* Ga (space group #64), +1% uniaxial strain along [010]: PBEsol (remark: without LO-TO splitting) maximum zone-center phonon frequency (no LO-TO splitting) 238 cm⁻¹ [measured: unstrained Ga (Cmce): highest zone-centre phonon 246 cm⁻¹ (Raman scattering)]